First-principles data

When Ta2CuCS2 (P3m1, #156) is calculated with HSE (remark: without LO-TO splitting), the ω_max(Γ) is 671 1/cm. We ran GGA-PBEsol on Mg2V3O8 (C2/m, #12) (+1.5% (001) biaxial strain) and found that its magnetic moment is 0.08 Bohr magnetons per atom. We ran r²SCAN+rVV10+SOC on SnAt2 (R-3m) and found that its effective mass of electrons is 0.13 m_0. We ran GGA-PBEsol on Pd7AgCuSn3 (Imm2, #44) and found that its E_f is -0.42 eV/atom. We ran GGA-PBEsol on Ba3AsClBr2 (P4/mmm, #123) and found that its min. optical phonon freq. at Γ (imag. as negative) is 20.23 1/cm. We ran MS1 on NbV2P (Cmcm, #63) and found that its computed energy band gap is 0.00 eV. We ran AM05 on Ti2AuAg (Pmm2, #25) and found that its computed energy band gap is 0.00 eV. When CrPS2 (C2/m, #12) is calculated with HSE, the E_f is -0.24 eV/atom. When Ti8Ir (I4/mmm, #139) (at a pressure of 8 GPa) is calculated with PET-MAD-S 1.6 (machine-learned potential), the volume is 15.5 A^3/atom. We ran r²SCAN on PuRu2Si2 (Fmmm, #69) (+3.6% (001) biaxial strain) (remark: not the ground state) and found that its D(E) averaged from about 0.4 eV below to about 0.4 eV above E_F is 0.725 states/eV per atom, its spin polarization around the Fermi energy is 8.61 %, its largest local spin magnetic moment μ_spin is 5.023 Bohr magnetons, its E_strained − E_unstrained is 52.47 meV atom⁻¹ and its average in-plane stress (tensile positive) is 11.07 GPa. When CaAg6Ge2 (P4/mmm, #123) (+1% (001) biaxial strain) is calculated with HSE, the D(E) averaged from about 0.2 eV below to about 0.2 eV above E_F is 0.229 states/eV per atom, the E_strained − E_unstrained is 1.083 meV atom⁻¹ and the average in-plane stress (tensile positive) is 0.782 GPa. We ran GGA-PBEsol on Mo5Mn3 (P4/mmm, #123) and found that its computed energy band gap is 0.00 eV. We ran GGA-PBEsol on Ba4Sr3MgSi4 (Pm, #6) (remark: doubtful: the gap is so narrow that the bands may be crossed or inverted) and found that its computed energy band gap is 0.03 eV. When beta-Li3TaO4 (C2/c) (+2% uniaxial strain along [001], other dimensions held) is calculated with HSE, the computed energy band gap is 6.23 eV. Experiment gives unstrained Li3TaO4 (C2/c) a smallest direct gap of 4.85 eV (diffuse reflectance). When Ba2IrAu (R3m, #160) (+2.4% (0001) biaxial strain) is calculated with GGA-PBEsol (remark: doubtful: the average over energy may be far from the value at the Fermi level itself, and can even change the other way), the D(E) averaged from about 0.2 eV below to about 0.2 eV above E_F is 0.671 states/eV per atom. When NbFeSb (P6_3mc, #186) is calculated with SevenNet-0 (machine-learned potential), the min. optical phonon freq. at Γ (imag. as negative) is 79.37 1/cm. When MgCu2SiSSe3 (P1, #1) (P1 atomic arrangement with 50% mixed pairs) is calculated with SevenNet-l3i5 (machine-learned potential), the E_f is -0.57 eV/atom. When TaS2 (R-3m, #166) (strained +2.25% in shear between [11-20] and [0001]) is calculated with HSE06+D3(BJ), the D(E) averaged from about 0.2 eV below to about 0.2 eV above E_F is 0.383 states/eV per atom and the average v_F is 6.793 10⁵ m/s. When LaAsSb (P4/nmm, #129) is calculated with TM, the E_f is -0.98 eV/atom. When NaLiGe2Cl6 (R3, #146) is calculated with GGA-PBEsol, the min. optical phonon freq. at Γ (imag. as negative) is 48.93 1/cm, the direction-averaged optical dielectric constant is 3.583, the long-wavelength index of refraction (isotropic average) is 1.893 and the linear birefringence (e-ray index minus o-ray index) is -0.003. We ran HSE on Hf3Ta2AlC2 (P3m1, #156) and found that its D(E) averaged from about 0.2 eV below to about 0.2 eV above E_F is 0.468 states/eV per atom. When Au4Zn2Al (I4/mmm, #139) (+2.4% (001) biaxial strain) is calculated with GGA-PBEsol, the volume is 16.8 A^3/atom. We ran PBEsol+DMFT on FeSeSN3Cl2 (P-1, #2) and found that its maximum long-time d-shell magnetic moment in the paramagnetic phase is 3.123 Bohr magnetons and its maximum instantaneous local moment of a d shell is 3.320 Bohr magnetons. When Sn3Si2 (R-3m, #166) is calculated with r²SCAN, the unit-cell parameter a is 4.327 angstrom, the cell parameter along the c axis is 53.11 angstrom, the density is 4.769 g/cm3, the mean nearest-neighbour distance is 2.560 angstrom, the shortest Si nearest-neighbour distance is 2.349 angstrom and the largest Si–ligand distance in the first coordination shell is 2.636 angstrom. We ran r²SCAN+D3(BJ) on HfSe2 (Pa-3) and found that its computed energy band gap is 0.31 eV. As measured, HfSe2 (P-3m1) has a band gap of 1.1 eV. We ran r²SCAN on Ti4CoCu3 (Pmm2) and found that its E_f is -0.11 eV/atom. When LaNiAl (P-6m2) is calculated with optB88-vdW, the D(E) averaged from about 0.2 eV below to about 0.2 eV above E_F is 0.958 states/eV per atom, the average v_F is 3.549 10⁵ m/s, the c11 is 83.58 GPa, the c12 is 104.5 GPa, the c13 is 55.99 GPa and the c33 is 80.80 GPa. We ran GGA-PBEsol on MnAgCuAl (F-43m, #216) (remark: without LO-TO splitting) and found that its ω_max(Γ) is 255 1/cm. When ZrTiS4 (P2/m) is calculated with r²SCAN+D3(BJ), the volume is 20.9 A^3/atom. We ran HSE on Hf2TiVO8 (Pmm2) (at 1.5 GPa) and found that its magnetic moment is 0.08 Bohr magnetons per atom. We ran GGA-PBEsol on PtI2Br (C2/c, #15) (-1% (001) biaxial strain) (remark: doubtful: it relaxed to a cell whose proportions differ from the given one's by over 8%) and found that its computed E_g^dir is 0.227 eV. When NbPt2Se6 (C2/m, #12) is calculated with r²SCAN+D3(BJ), the volume is 22.5 A^3/atom.